First-principles data

formula & space group & case & theory & V/N [Å^3/atom] & experimental value \\
\hline
SrCu$_9$Au$_4$ & I4/mcm, tetragonal & - & r2SCAN & 15.7 & - \\
CsRbMgGeTe4 & C2 & - & r²SCAN+rVV10 & 39.6 & - \\
CuFe$_4$AlS$_8$ & P$\bar{4}$, tetragonal & - & r2SCAN & 20.2 & - \\
Al$_3$(As$_4$O$_6$)(AsO$_4$)$_3$ & P$\bar{4}$3n, cubic & - & r2SCAN & 14.6 & - \\
antimony dioxide (SbO$_2$) & R32, rhombohedral & - & r²SCAN+rVV10 & 13.9 & SbO2 (Pna21): volume 12.83 Å³/atom (diffraction) \\
Mn$_4$Co$_4$SbAs$_3$ & P$\bar{4}$3m, cubic & - & r2SCAN & 14.8 & - \\
TiZn4 & I4/m & no spin & r2SCAN & 14.7 & - \\
coesite (silicon(IV) oxide) & - & - & r2SCAN & 11.5 & volume 12.71 Å³/atom (diffraction) \\
ZnGa$_3$ & P4$_2$/mnm, tetragonal & - & r2SCAN & 19.1 & - \\
Rb$_3$Er$_2$Cl$_9$ & P$\bar{3}$m1, trigonal & - & r²SCAN+rVV10 & 29.5 & - \\
SrCaScInTe$_4$ & P2/m, monoclinic & - & r2SCAN & 33.3 & - \\
Lu$_5$Zr$_2$TiN$_8$ & P$\bar{3}$m1, trigonal & - & r2SCAN & 12.6 & - \\